Calculated properties

* tetragonal Mn₄AuAl₅ [#123]: PBEsol+SOC theoretical E_gap 0.00 eV
* monoclinic Zn₂HgN₆F₆ [#12]: r2SCAN meta-GGA theoretical E_gap 3.82 eV
* hexagonal TlCuSe [#194], at the lattice parameters of KCuSe: HSE12 theoretical E_gap 0.69 eV; vs observed: TlCuSe (P4/nmm): band gap 0.56 eV (polycrystal, doped, Arrhenius fit of Hall carrier density)
* trigonal SnPdTe₃Se [#156], (0001) biaxial strain, ε = -0.75%: r2SCAN meta-GGA theoretical E_gap 0.00 eV
* CsRbPtH4 [I-4m2], +1% uniaxial strain along [100]: HSE06 hybrid DFT theoretical E_gap 3.54 eV
* tetragonal MgPd₅Al₂ [#139]: HSE06 hybrid DFT theoretical E_gap 0.00 eV
* hexagonal C40 TiSi₂, (101̄0) biaxial strain, ε = +2%: HSE06 hybrid DFT theoretical E_gap 0.00 eV; vs observed: unstrained TiSi2 (ε): band gap 0 eV (metallic, no gap)
* hexagonal Sc₇P₃ [#186]: r2SCAN meta-GGA theoretical E_gap 0.00 eV
* MgLaNO [Pca21]: DSH theoretical E_gap 3.03 eV
* tetragonal Ca₅Au₄Cd [#123]: r2SCAN meta-GGA theoretical E_gap 0.00 eV
* In3AsSb2 [P-3m1], +1.6% uniaxial strain along [0001]: BLYP theoretical E_gap 0.00 eV
* orthorhombic Cs₂Ca₂H₂Cl₃F [#63]: HSE06 hybrid DFT theoretical E_gap 4.70 eV